- UMoO5 (P2221, #17): r2SCAN+rVV10 formation energy -2.85 eV/atom
- LiAlTiO4 (Pmc21, #26): r2SCAN+rVV10 formation energy -3.15 eV/atom
- MnSO4 (Cmcm, #63): HSE06 band gap by HSE06 5.97 eV
- TiAs2Se2S3 (C2, #5): vdW-DF-cx density 4.26 g/cm³, energy above competing phases 90 meV/atom
- Li5CuN2 (Immm, #71): r2SCAN volume 10.7 Å³/atom
- Ta3WTe2 (Pmma, #51): r2SCAN+rVV10 theoretical band gap 0.00 eV
- BaH2 (Pnma): r2SCAN+rVV10 density 4.25 g/cm³, energy above competing phases -239 meV/atom, cohesive energy 2.96 eV/atom; vs expt.: density 4.15 g/cm³ (distorted PbCl2 type)
- K2BaPo2 (P-3m1, #164), temperature: 300: Boltzmann equation in PET-MAD, on a structure that the potential relaxed and DFT didn't mean lattice thermal conductivity at 300 K by the Boltzmann equation in a learned potential 1.13 W/(m K), lattice thermal conductivity in its best direction at 300 K by the Boltzmann equation in a learned potential 1.15 W/(m K), lattice thermal conductivity in its worst direction at 300 K by the Boltzmann equation in a learned potential 1.09 W/(m K), ratio of the best direction's lattice thermal conductivity to the worst's at 300 K by the Boltzmann equation in a learned potential 1.05, mean lattice thermal conductivity with one isotope of each element at 300 K by the Boltzmann equation in a learned potential 1.14 W/(m K), mean width of the phonons, as a share of their frequency, at 300 K by the Boltzmann equation in a learned potential 2.8 %
- Cu3Au-type Ni3Sn: PBE net magnetic moment 0.00 μB/atom
- Rb2TaBr6 (I4/mmm, #139): r2SCAN+rVV10 volume 32.1 Å³/atom
- BaGeN2 (Cmce): r2SCAN theoretical least direct gap 2.70 eV
- BaBiF6 (Cmme, #67): PBEsol net magnetic moment 0.00 μB/atom
- α-Fe2O3 (R-3c), transition: Néel: r2SCAN+U fit to orders mean-field Néel temperature by the fit to orders 1023 K, Curie-Weiss temperature by the fit to orders -1040 K, magnon bandwidth by the fit to orders 110 meV, magnon speed by the fit to orders 33.3 km/s; vs expt.: Curie-Weiss temperature -2000 K (hematite)
- NiAlBO4 (Pnma, #62): r2SCAN+U density 4.43 g/cm³, energy above competing phases -3 meV/atom
- RbMn2P2H (C2/m, #12): r2SCAN spin polarisation of a current along its best direction 0.0 %, largest altermagnetic splitting 0.00 eV, mean altermagnetic splitting 0.000 eV
- Cs2SiP2 (Ibam): r2SCAN+rVV10 volume 32.3 Å³/atom; vs expt.: volume 32.66 Å³/atom (diffraction)
- Au3TaS4 (R3, #146): r2SCAN+rVV10 net magnetic moment 0.00 μB/atom
- YGaI (P-3m1): r2SCAN+D4 net magnetic moment 0.00 μB/atom
- AgNiF3 (R-3c): r2SCAN largest atomic moment 1.69 μB, magnetisation 0.00 T, lead of parallel spins over the best other order -85 meV per magnetic atom
- LiSc(CO3)2 (R-3, #148): HSE06 electronic permittivity 2.88, lowest optical vibration at Γ 161 cm⁻¹, highest vibration at Γ, with the longitudinal shift 1631 cm⁻¹
- RbLiSiP2 (P4222): evGW0 from r2SCAN least direct gap by evGW0 2.99 eV
- Rb6(O2)Br4 (C2/c, #15): r2SCAN+rVV10 formation energy -1.70 eV/atom
- Na2MgF4 (Fd-3m, #227): r2SCAN net magnetic moment 0.00 μB/atom
- Cu4O3 (I41/amd): r2SCAN density 6.06 g/cm³, energy above competing phases 5 meV/atom, cohesive energy 4.08 eV/atom; vs expt.: density 6.04 g/cm³ (paramelaconite, tetragonal)
- Tl4GaCl5 (R-3m, #166): PBE net magnetic moment 0.00 μB/atom
- Tc5SiB2 (I4/mcm, #140): r2SCAN density 9.48 g/cm³, energy above competing phases 55 meV/atom, cohesive energy 6.39 eV/atom, states at Fermi level 0.94 per eV per atom
- Y2Os2Rh3B4 (Fmmm, #69): r2SCAN density 9.99 g/cm³, energy above competing phases 44 meV/atom, cohesive energy 6.61 eV/atom, states at Fermi level 0.46 per eV per atom
- La4Y7Mg7Cu2 (P4mm, #99), nonmagnetic calculation: r2SCAN theoretical band gap 0.00 eV
- SiSBr2 (P21/c, #14): r2SCAN+D4 formation energy -0.84 eV/atom
- Ti2WAl (P4/mmm, #123): r2SCAN density 7.90 g/cm³, energy above competing phases -17 meV/atom, cohesive energy 5.53 eV/atom, states at Fermi level 0.53 per eV per atom
- BaCuScSe3 (Cmcm, #63): HSEsol net magnetic moment 0.00 μB/atom
- CoNiB2 (I41md, #109): PBE volume 8.0 Å³/atom